Calculated properties

Within r2SCAN+rVV10, MnP-type PdGe is found to have a theoretical band-gap energy of 0.0 eV.
MgZn₃O₄ [No. 12] was studied in B3LYP, where its theoretical band-gap energy equals 4.0 eV. In experiments on Mg0.25Zn0.75O (alloy, wurtzite, P63mc), the band gap is 3.8 eV (film, 300 K, optical absorption).
BaCaTi₂O₆ [No. 123] (uniaxially strained by +1% along [001]) was studied in PBEsol, where its theoretical band-gap energy equals 1.8 eV.
Within HSE06@PBE, quartz (SiO₂) [No. 154] (at a pressure of 10 GPa) is found to have a theoretical band-gap energy of 8.2 eV. Experimentally, SiO2 (quartz, P3121) at ambient pressure has a band gap of 9.0 eV (approximate).
Within PBEsol, La₃Ge₇ [No. 65] is found to have a theoretical band-gap energy of 0.0 eV.
Nb₂CN [No. 123] ((001) biaxial strain, ε = +0.5%) was studied in optB88-vdW, where its theoretical band-gap energy equals 0.0 eV.
Within PBEsol, cubic perovskite CsHgF3 [Pm-3m] (+2.4% biaxial strain in the (001) plane) is found to have a theoretical band-gap energy of 0.4 eV.
TaVN₂ [No. 187] (+2.4% (101̄0) biaxial strain, out-of-plane dimension fixed) was studied in PBEsol, where its theoretical band-gap energy equals 0.0 eV.
Within HSE06@PBE, alpha-quartz BeF₂ [No. 152] is found to have a theoretical band-gap energy of 10.4 eV.
ScAlN₂ [No. 156] was studied in GW (G₀W₀@PBE), where its theoretical band-gap energy equals 4.3 eV.
akimotoite (MgSiO₃) (+3% (0001) biaxial strain, out-of-plane dimension fixed) was studied in HSE06+D3(BJ)-ATM, where its theoretical band-gap energy equals 7.1 eV. When unstrained MgSiO3 (enstatite, Pbca) is measured, the band gap is 8.8 eV (300 K, normal-incidence specular reflectance).
Within RPBE+SOC, HfTaN₂ [No. 187] (uniaxially strained by +1.5% along [0001]) is found to have a theoretical band-gap energy of 0.0 eV.